PbGaF5 [P212121] | DFT-r2SCAN | mean atomic volume 13.2 Å³/atom
LaInAsN [P63mc] | DFT-HSE06 | mean atomic volume 22.6 Å³/atom
ErRhS3 [Pnma] | DFT-r2SCAN | mean atomic volume 17.9 Å³/atom
SrPtO3 [Pbca] | DFT-r2SCAN | mean atomic volume 14.0 Å³/atom
RbLa3In2Te3 [P3m1] | r2SCAN+rVV10 | mean atomic volume 35.3 Å³/atom
sodium metathioborate [I-42d] | DFT-r2SCAN | mean atomic volume 16.5 Å³/atom; vs measured: NaBS2 (R-3c): volume 20.65 Å³/atom (diffraction)
HfCu6Al6 [Immm] | DFT-r2SCAN | mean atomic volume 13.7 Å³/atom
V2B5 [R-3m], without spin polarization | DFT-r2SCAN | mean atomic volume 7.8 Å³/atom
BaSc2S4 [Pnma] | DFT-r2SCAN | mean atomic volume 22.8 Å³/atom
VSbO5 [P212121] | r2SCAN+rVV10 | mean atomic volume 15.0 Å³/atom
Li8Cd4InSn2SbTe16 [Pm] | r2SCAN+rVV10 | mean atomic volume 32.6 Å³/atom
Hg2GeSiP4 [I-42m] | r2SCAN+rVV10 | mean atomic volume 21.6 Å³/atom